Computed values

When ordered Al0.5In0.5N in R-3m, #166 is calculated with r2SCAN, the theoretical smallest direct gap is 3.139 eV. Measurements on Al0.5In0.5N (alloy, wurtzite, P63mc) find an optical gap of 2.56 eV (film, sputtered on sapphire, degenerate n-type 10^20-10^21 cm-3, Burstein-Moss shifted).
We ran PBE0@PBE on a (100)-oriented surface of NaBiSSe in Pmn2_1, #31 (8.4 Å film) and found that its theoretical smallest direct gap is 1.940 eV.
We ran vdW-DF on monoclinic GaAlO3 and found that its theoretical smallest direct gap is 3.195 eV. When GaAlO3 (alloy, R-3c) is measured, the band gap is 6.45 eV (film, XPS energy-loss onset).
We ran PBE0@PBE on ordered In0.5Ga0.5Se in P3m1, #156 and found that its theoretical smallest direct gap is 1.812 eV.
When a (110)-oriented surface of zinc-blende Si0.5Ge0.5 in F-43m, #216 (7.8 Å film, hydrogen-capped) is calculated with rSCAN, the theoretical smallest direct gap is 1.479 eV.
We ran HSE06 on ordered WS1.5Se0.5 in Pmn2_1, #31 and found that its theoretical smallest direct gap is 1.877 eV.
We ran optB86b-vdW on a sheet of BiSbTe3 in R3m (2 layers) and found that its theoretical smallest direct gap is 0.484 eV.
When SiO2 in I-4, #82 is calculated with PBE0@PBE, the theoretical smallest direct gap is 8.216 eV. As measured, SiO2 (P42/mnm) has an optical gap of 8.75 eV (single crystal, 290 K, optical absorption threshold).
We ran PW91 on a sheet of HfSeS in Cm (2 layers) and found that its theoretical smallest direct gap is 1.529 eV.
We ran PBE0@PBE on a (001)-oriented surface of gamma-SnF2 (8.2 Å film) and found that its theoretical smallest direct gap is 5.930 eV.
We ran HSE06@PBE on a (001)-oriented surface of ZrGeO4 in I4_1/a, #88 (7.9 Å film) and found that its theoretical smallest direct gap is 5.973 eV.
When ScGaO3 in Pnma, #62 is calculated with HSEsol, the theoretical smallest direct gap is 6.075 eV.
When baddeleyite (ZrO2) is calculated with PBE0@PBE, the theoretical smallest direct gap is 6.449 eV. In the lab, it shows a smallest direct gap of 5.3 eV (monoclinic, electron energy loss spectroscopy).
When a (11-20)-oriented surface of ordered Si0.5Sn0.5 in P3m1, #156 (6.4 Å film, hydrogen-capped) is calculated with PBEsol, the theoretical smallest direct gap is 1.395 eV.
When a (100)-oriented surface of TlSe-type TlInS2 (3.9 Å film) is calculated with PBEsol, the theoretical smallest direct gap is 1.494 eV. In the lab, bulk TlInS2 (monoclinic layered, C2/c) shows a smallest direct gap of 2.28 eV (300 K, optical measurements).
We ran HSE06@PBE on a (11-20)-oriented surface of Li2TaNbO6 in R-3, #148 (5.2 Å film) (remark: doubtful: the cells may differ in a second way, such as a distortion that only some of them made, so their differences needn't come from the stated change) and found that its theoretical smallest direct gap is 5.570 eV.
When ordered In0.5Ga0.5S in R3m, #160 is calculated with HSE06@PBE, the theoretical smallest direct gap is 1.638 eV.
When a (001)-oriented surface of NaBiO2 in C2/c, #15 (7.2 Å film) is calculated with HSE06@PBE, the theoretical smallest direct gap is 2.205 eV.
When the (110) surface of BN in F-43m (5.1 Å film) is calculated with vdW-DF-cx, the theoretical smallest direct gap is 3.309 eV. Measurements on BN (hexagonal (layered), P63/mmc) find a smallest direct gap of 6.42 eV (film, 300 K, photocurrent excitation spectroscopy).
We ran HSE06@PBE on a (111)-oriented surface of vacancy-ordered double perovskite Cs2SnCl6 in Fm-3m, #225 (18.6 Å film) and found that its theoretical smallest direct gap is 4.035 eV. In experiments on bulk Cs2SnCl6 (Fm-3m), the optical gap is 4.66 eV (diffuse reflectance).
We ran HSE06@PBE on fluorite SrF2 and found that its theoretical smallest direct gap is 9.488 eV.
We ran LDA on alpha-CsHF2 in I4/mcm and found that its theoretical smallest direct gap is 6.385 eV.
When a (11-20)-oriented surface of ordered Cd0.5Zn0.5S in P3m1, #156 (7.9 Å film) is calculated with WC, the theoretical smallest direct gap is 2.154 eV.
When cubic Na3PS4 is calculated with HSE06@PBE, the theoretical smallest direct gap is 3.311 eV. In the lab, Na3PS4 (P-421c) shows a band gap of 4.05 eV (powder, UV-vis diffuse reflectance).